DFT results

## B4C (space group Cm)
r2SCAN results
speed of sound for longitudinal waves: 14.4 km s⁻¹
transverse sound velocity: 9.14 km s⁻¹
θ_Debye: 1542 K
expt.: B4C (R-3m): longitudinal speed of sound = 14.04 km/s (polycrystal, ultrasonic), transverse speed of sound = 8.65 km/s (ceramic, hot pressed, 99.5% dense, ultrasonic), Debye temperature = 1480 K (polycrystal, from elastic constants, ultrasonic pulse-echo overlap)

## PbBrF (space group P4/nmm)
LDA results
single-crystal elastic constant C33: 61.2 GPa
single-crystal elastic constant C44: 23.7 GPa
single-crystal elastic constant C66: 35.9 GPa

## Tl (space group P63/mmc)
PBEsol results
volume: 29 Å3/atom
expt.: volume = 28.57 Å³/atom (297 K, diffraction)

## Mg₃Cd (space group P6₃/mmc)
r2SCAN results
volume: 21 Å3/atom

## Magnéli phase V₅O₉
r²SCAN+D3 results
spin magnetic moment μS on the vanadium atom: 1.28 μB

## rock-salt SnTe (space group Fm-3m)
HSE06 results
a: 6.355 Å
expt.: a = 6.298 Å (cubic)

## penroseite (NiSe₂)
MS2 results
remark: in its own antiferromagnetic order
total magnetic moment per atom: 0.0 μB/atom

## 211 MAX phase V₂AlC
LAK results
volume: 12 Å3/atom

## antifluorite Li2Se (space group Fm-3m)
HSE06 results
a: 5.984 Å
expt.: a = 6.01 Å (cF12)

## cubic Laves phase LaRu₂
r2SCAN results
volume: 19 Å3/atom
expt.: volume = 19.05 Å³/atom (diffraction)

## LiEuPSe₄ (space group Ama2)
r²SCAN+D4 results
volume: 25 Å3/atom

## LiMgPO₄ (space group Pnma)
HSE06+D3 results
volume: 10 Å3/atom
expt.: volume = 10.05 Å³/atom (diffraction)